DFT results

According to r²SCAN, ordered GeSe0.8Te0.2 in C2/m, no. 12 (at 2 GPa) has a volume per atom of 22.3 Å³/atom.
At the HSE06@PBE level, ZrSi3O8 in C2, no. 5 (+3% shear strain between [010] and [100]) shows a theoretical direct gap Eg,dir of 6.954 eV.
At the GGA-PBEsol level, a sheet of FeRhO4 shows a DOS within ~0.2 eV of EF of 0.869 states/eV per atom, a spin polarization near EF of -19.18 % and a maximum local spin moment of 1.917 μB.
According to LDA, NiPdGe2 in Pmn21, no. 31 has a volume per atom of 14.3 Å³/atom.
According to r²SCAN, Li8S3O in Pm-3m, no. 221 (+2.25% biaxial strain in the (001) plane, other dimensions held) has a CBM effective mass of 0.47 m_0.
According to GGA-PBEsol, ZnCdCo4O8 in F-43m (remark: doubtful: it includes the strain energy of another functional's geometry) has a formation energy of -1.15 eV/atom.
At the MACE-MPA-0 (machine-learned potential) level, B1 CdS (+4.5% biaxial strain in the (001) plane, other dimensions held) (remark: without LO-TO splitting) shows a highest Γ-point phonon frequency of 127 1/cm. In experiments on CdS (F-43m), the highest zone-centre phonon is 246 cm⁻¹ (film, 4.1 nm, 100 K, in situ resonant Raman).
At the rev-vdW-DF2 level, AuZn4Al5 in Cm, no. 8 shows a DOS within ~0.2 eV of EF of 0.334 states/eV per atom.
At the HSE level, Ba3Zr2TiO9 in P4/mmm, no. 123 shows a theoretical band gap of 3.21 eV.
At the revPBE level, BaMgC2O6 in R-3c shows a theoretical band gap of 4.57 eV.
At the rev-vdW-DF2 level, MgSnO3 in R3m (-1% biaxial strain in the (0001) plane) (remark: without LO-TO splitting) shows a highest Γ-point phonon frequency of 728 1/cm.
At the GGA-PBE level, zinc-blende CuCl (+1.5% biaxial strain in the (110) plane) shows a frequency of the lowest Γ-point optical mode (negative values denote imaginary frequencies) of 117.4 1/cm.
According to PET-OMAD-S (machine-learned potential), ordered Ta0.5Nb0.5P in R-3m, no. 166 has a bulk modulus of 187 GPa.
According to GGA-PBE, a sheet of AlCl3 has a CBM depth below vacuum of 2.47 eV.
At the GGA-PBE level, HfZrSiO6 in P3m1, no. 156 (on the lattice of HfZrTiO6) shows a theoretical band gap of 2.50 eV.
At the GGA-PBEsol level, Sn3Se2Te in P-3m1, no. 164 shows a theoretical band gap of 0.00 eV.